Volume, by material and method

### NaTiSi2O6 (P-1)
| source | value | notes |
|---|---|---|
| r2SCAN+U | 11.04 Å³/atom | calculated |
| lab | 10.92 Å³/atom | 180 K, diffraction |

### cubic ZnTe
| source | value | notes |
|---|---|---|
| HSE06 | 29.01 Å³/atom | calculated |
| PBE | 29.5 Å³/atom | calculated |
| PBEsol | 27.92 Å³/atom | calculated |
| lab | 28.22 Å³/atom | diffraction |
| lab | 28.08 Å³/atom | diffraction |

### C6H8O2N2S (P-1)
| source | value | notes |
|---|---|---|
| r2SCAN+rVV10 | 9.48 Å³/atom | calculated |
| lab | 10.24 Å³/atom | 295 K, diffraction |

### wurtzite CuH
| source | value | notes |
|---|---|---|
| PBE0 | 8.11 Å³/atom | calculated |
| LDA | 7.481 Å³/atom | calculated |
| r2SCAN | 7.87 Å³/atom | calculated |
| lab | 8.36 Å³/atom | diffraction |

### Li (P63/mmc)
| source | value | notes |
|---|---|---|
| PBE+D3(BJ) | 18.32 Å³/atom | calculated |
| vdW-DF-C09 | 20.32 Å³/atom | calculated |
| LDA | 19.12 Å³/atom | calculated |
| lab | 21.34 Å³/atom | 78 K, diffraction |

### Ba3Si4P6 (P21/m)
| source | value | notes |
|---|---|---|
| r2SCAN+rVV10 | 24.03 Å³/atom | calculated |
| r2SCAN | 24.36 Å³/atom | calculated |
| HSE06 | 24.19 Å³/atom | calculated |
| lab | 23.99 Å³/atom | diffraction |

### C10H7BrClNO (P-1)
| source | value | notes |
|---|---|---|
| r2SCAN+rVV10 | 11.3 Å³/atom | calculated |
| lab | 12.22 Å³/atom | 291 K, diffraction |

### K2Li4UO6 (P-3m1)
| source | value | notes |
|---|---|---|
| HSE06 | 13.62 Å³/atom | calculated |
| PBEsol | 13.48 Å³/atom | calculated |
| r2SCAN | 13.57 Å³/atom | calculated |
| lab | 13.64 Å³/atom | diffraction |